B3LYP run on γ-Ge3N4 [Fd-3m], C incorporated on the N sublattice, 12.5% C doping (remark: doubtful: the moment doesn't fit the electron count, so bands are partly filled on this k-mesh) finished: theoretical widest gap near the Fermi level = 1.331 eV, theoretical gap between filled and empty levels = 0.000 eV, net spin moment of the cell = 0.848 μB, largest spin moment on one atom = 0.269 μB
SevenNet-l3i5 (machine-learned potential) run on orthorhombic ordered Mg0.8Zn0.2O [Immm], (001) surface, d_slab = 15.1 Å finished: surface energy = 2.06 J/m2
DFT-PBE run on orthorhombic CoNi4Si10 [Immm] finished: density of states within about 0.4 eV of the Fermi level = 0.234 states/eV per atom
BLYP run on tetragonal CuCr2Se4 [I4_1/amd], Sb incorporated on the Cu sublattice, 1 out of 4 (remark: doubtful: it includes the strain energy of another functional's geometry) finished: substitution energy = 0.77 eV
SCAN run on GeSSe, sheet (remark: doubtful) finished: ionization energy = 6.33 eV
DFT-PBE run on ordered Hf0.5Ti0.5O2, thin (100)-oriented layer, thickness of about 8 Å, with substitution of the outermost O by S finished: electron affinity = 4.43 eV
r2SCAN+D3(BJ) run on InAlPSb [Pmm2], Ge substituting for P, 1 in 8 (remark: doubtful: it includes the strain energy of another functional's geometry) finished: substitution energy = 1.31 eV
DFT-PBEsol run on rhombohedral In5Al2P7 [R3m], neutral interstitial O, pure-element reservoirs, 42-atom supercell finished: defect formation energy = -2.43 eV
HSE06@PBE run on triclinic MgGeO3 [P1], neutral vacant O site (site 3 of 6), supercell size: 30 atoms finished: theoretical widest gap near the Fermi level = 2.506 eV, theoretical gap between filled and empty levels = 2.506 eV; vs experiment: undoped MgGeO3 (Pbca): optical gap = 5.68 eV (polycrystal, 295 K, diffuse reflectance)
DFT-PBE run on orthorhombic ordered WSi0.5Ge0.5 [Pmm2] finished: density of states within about 0.4 eV of the Fermi level = 0.362 states/eV per atom
DFT-PBE run on InAl3Sb4 [Pmm2] finished: theoretical widest gap near the Fermi level = 0.726 eV, theoretical gap between filled and empty levels = 0.726 eV
MACE-MPA-0 (machine-learned potential) run on hexagonal NbC [P6_3/mmc], (10-10) surface, d_slab = 10.8 Å finished: surface energy = 2.29 J/m2; vs experiment: NbC (Fm-3m): mean surface energy = 2.35 J/m²
HSE06@PBE run on wurtzite MgTe [P6_3mc], (10-10) surface, d_slab = 12.0 Å finished: theoretical band gap = 3.19 eV; vs experiment: bulk MgTe (β, wurtzite, P63mc): band gap = 3.49 eV (direct)
DFT-HSE06 run on SnHfO4 [Cmmm], neutral Sn vacancy, 24-atom cell finished: theoretical widest gap near the Fermi level = 2.137 eV, theoretical gap between filled and empty levels = 0.294 eV, net spin moment of the cell = 4 μB, largest spin moment on one atom = 0.709 μB
DFT-PBE run on InGaN2 [R3m], (11-20) surface, 6.8 Å film finished: electron affinity = 4.54 eV
PET-OMat-S (machine-learned potential) run on α-Sn, (110) surface, 4.7 Å thick hydrogen-passivated film finished: surface energy relative to the bulk and H2 molecules = 0.389 J/m²